DFT results

Cd4SeS2Te [Pm] by TM => volume 28.1 Å³/atom
Ga4S4TeSe [Imm2] by r2SCAN => volume 25.5 Å³/atom
hexagonal Be3N2, -1.2% equibiaxial strain in (0001) by HSE06 => volume 6.6 Å³/atom [expt.: unstrained Be3N2 (Ia-3): volume = 6.75 Å³/atom (diffraction)]
LuHfTaO6 [P42nm] by MACE-MPA-0+D3(BJ) (machine-learned potential) => volume 12.7 Å³/atom
CuGeF6 [P-1], -1.5% equibiaxial strain in (001) by PBEsol => volume 11.8 Å³/atom
Y3CuZn2 [P-3m1] by PBEsol => volume 21.2 Å³/atom
Hf2ZrS3Se3 [P3m1] by r²SCAN+D3(BJ) => volume 23.9 Å³/atom
CaBiS3 [C2/m] by HISS+SOC => volume 27.3 Å³/atom